First-principles data

1. BiMg2VO6 in Pnma: DFT (r2SCAN) ion-clamped dielectric constant 3.77
2. Cs$_{2}$W$_{3}$O$_{9}$(TeO$_{3}$) in P6$_{3}$, hexagonal: HSE06+D3 ion-clamped dielectric constant 3.91
3. T′-neodymium cuprate in I4/mmm, tetragonal: PBE0 ion-clamped dielectric constant 4.67
4. akermanite dicalcium magnesium disilicate: HSEsol ion-clamped dielectric constant 2.69
5. cadmium chromium selenide spinel: BLYP ion-clamped dielectric constant 12.5; vs expt.: electronic permittivity 11 (spinel, 295 K)
6. NaCl-type cesium fluoride: revPBE+D3 ion-clamped dielectric constant 2.25; vs expt.: electronic permittivity 2.16 (293 K)
7. BaMgF4 in Cmc21: r2SCAN+D3 ion-clamped dielectric constant 2.24
8. Cu3CdTi4O12 in Im-3, on the r2SCAN+D3 structure: hybrid DFT (HSE06) (remark: on the structure from r²SCAN+D3) ion-clamped dielectric constant 6.00
9. B3 aluminum phosphide: DFT (PBE) ion-clamped dielectric constant 8.12; vs expt.: electronic permittivity 7.54
10. geikielite (magnesium titanate) in R-3, rhombohedral: DFT (PBEsol) ion-clamped dielectric constant 4.75
11. triclinic silver dimolybdate: HSEsol ion-clamped dielectric constant 4.68
12. antifluorite magnesium silicide: DFT-LDA ion-clamped dielectric constant 15.5; vs expt.: electronic permittivity 13.3
13. BaSm$_{2}$ZnO$_{5}$ in Pnma, orthorhombic: PBE0 ion-clamped dielectric constant 4.05
14. orthorhombic calcium metatantalate: DFT (r2SCAN) ion-clamped dielectric constant 4.53
15. Ba$_{3}$ZnSb$_{2}$O$_{9}$ in P6$_{3}$/mmc, hexagonal: DFT (PBE) ion-clamped dielectric constant 4.37
16. SmPO4 in P21/c: DFT (PBE) ion-clamped dielectric constant 3.49